First-principles data

[r²SCAN] Mg2Ga2O3 [C2/m]: ρ = 4.71 g/cm³, E_hull (compound itself excluded from the hull) = 63 meV per atom, cohesive energy Ec = 4.67 eV/atom, density of states at the Fermi level = 0.05 per eV per atom
[r2SCAN+rVV10] Mn2Ta9S6 [P-62m, no. 189]: maximum local moment m_max = 0.90 μ_B, spontaneous magnetization = 0.00 T, magnitude of the spin polarization at the Fermi level = 0.00 %, energy by which FM order is favored over the best competing order = -7 meV per magnetic atom
[r²SCAN] CaMnHf2Se6 [P212121, no. 19] (remark: the magnetic order is undecided): net magnetic moment μ = 0.00 Bohr magnetons per atom
[r²SCAN] Li5Nb2O8 [P1, no. 1]: ρ = 3.68 g/cm³, E_hull (compound itself excluded from the hull) = 120 meV per atom, cohesive energy Ec = 5.35 eV/atom
[r2SCAN+rVV10] MgCoS2 [P21/m, no. 11]: theoretical Eg = 0.00 eV
[r²SCAN] InTa3N6 [C2/m, no. 12]: net magnetic moment μ = 0.00 Bohr magnetons per atom
[r²SCAN] GeS2 [F222, no. 22]: average volume per atom = 50.9 Å³/atom; vs experiment: GeS2 (I-42d): volume = 22.88 Å³/atom (diffraction)
[r2SCAN+rVV10] CuCoCr2Te6 [P3m1, no. 156]: average volume per atom = 24.4 Å³/atom
[r2SCAN+rVV10] HfTa2O7 [Cm]: ρ = 7.74 g/cm³, E_hull (compound itself excluded from the hull) = 60 meV per atom, cohesive energy Ec = 7.62 eV/atom
[r2SCAN+D4] CsV3TeSe2 [P21/m, no. 11]: formation energy from the elements = -0.93 eV/atom
[r²SCAN] Li2NiRh5B2 [P4/mbm, no. 127]: ρ = 8.44 g/cm³, E_hull (compound itself excluded from the hull) = 55 meV per atom, cohesive energy Ec = 5.06 eV/atom, density of states at the Fermi level = 0.56 per eV per atom
[r²SCAN] YCoAl4(010) [Cmcm, no. 63], no spin: surface energy per unit area = 1.51 J m-2
[r2SCAN+rVV10] CdSnAs2(01-12) [R-3m, no. 166]: electron work function = 5.17 eV
[r²SCAN] KMnC4Sb [Immm, no. 71]: formation energy from the elements = -0.23 eV/atom
[r2SCAN+rVV10] CuPt3CrS5 [P1, no. 1]: average volume per atom = 17.6 Å³/atom
[r²SCAN] Mn3Zn2Ge5 [Aem2]: formation energy from the elements = 0.15 eV/atom